DFT results

r2SCAN+SOC gives Cu4PbSiS4Se2 (Cm) a D(E) averaged from about 0.4 eV below to about 0.4 eV above E_F of 0.315 states/eV per atom.
Measurements on BaSnO3 (Pm-3m) at ambient pressure find a volume of 13.87 Å³/atom (diffraction). PET-OMat-S (machine-learned potential) predicts that BaSnO3 (R-3) (at 10 GPa) has a V/N of 15.2 Å^3/atom.
r²SCAN gives La4AlSbSe2 (P2/m) a V/N of 31.5 Å^3/atom.
MACE-MPA-0 (machine-learned potential) predicts that Ag2Zn2AlGaSe6 (P1) (-1.5% uniaxial strain along [010]) has a V/N of 24.9 Å^3/atom.